| formula | space group | expt. | theory | calculated bandgap energy [eV] |
|---|---|---|---|---|
| RaAg₂GeS₄ | I-42m | - | DFT-r2SCAN | 1.09 |
| Janus PtSeS | P3m1 | - | DFT-HSE06 | 0.00 |
| KSbO3 | I213 | - | DFT-HSE06 | 4.43 |
| NbTeSe | P6₃mc | - | DFT (LDA) | 0.00 |
| K3InP2 | Ibam | - | DFT-HSE06 | 1.50 |
| La₄Ag₆O₄Se₅ | I4/mmm | - | DFT-HSE06 | 1.19 |
| AcHCl₂ | P6₃/mmc | - | rev-vdW-DF2 | 4.52 |
| CsBiSe₂ | R-3m | - | DFT-HSE06 | 1.61 |
| ScAlSe₃ | R3c | - | DFT-HSE06 | 2.22 |
| Rb2Pt3Se4 | R-3m | - | HSEsol | 2.24 |
| Ca3GaAs3 | Cmce | - | DFT-HSE06 | 1.04 |
| K3SbS4 | I-43m | - | GW (G0W0@r2SCAN) | 4.28 |
| chlorotrifluoromethane | Cmc2₁ | - | DFT-HSE06 | 8.44 |
| half-Heusler LiMgBi | - | band gap 0.4 eV (antifluorite type) | DFT-HSE06 | 1.07 |
| BeAl₂SeS₃ | Pmn2₁ | - | r2SCANh | 3.41 |
| VIrPt₂ | Cmcm | - | DFT-r2SCAN | 0.00 |
| Ba3Y4O9 | R32 | Ba3Y4O9 (R3): band gap 5.59 eV (powder, diffuse reflectance) | DFT-PBE | 3.44 |
| WMo2Te6 | Cm | - | r2SCAN+D4 | 1.01 |
| KCuAsO₄ | I-4 | - | DFT-HSE06 | 3.67 |
| silica | Fd-3m | SiO2 (hexagonal, P3121): band gap 8.9 eV (direct) | r2SCAN0 | 8.28 |
| Rh2AsSe3 | P21 | - | r2SCAN+rVV10 | 0.00 |
| CuAu-ordered GaAlAs2 | P-4m2 | - | evGW0 | 2.17 |
| Co₂CrO₆ | P-31m | - | DFT-r2SCAN | 0.00 |
| AgVP₂Se₆ | C2 | - | DFT-PBE | 0.07 |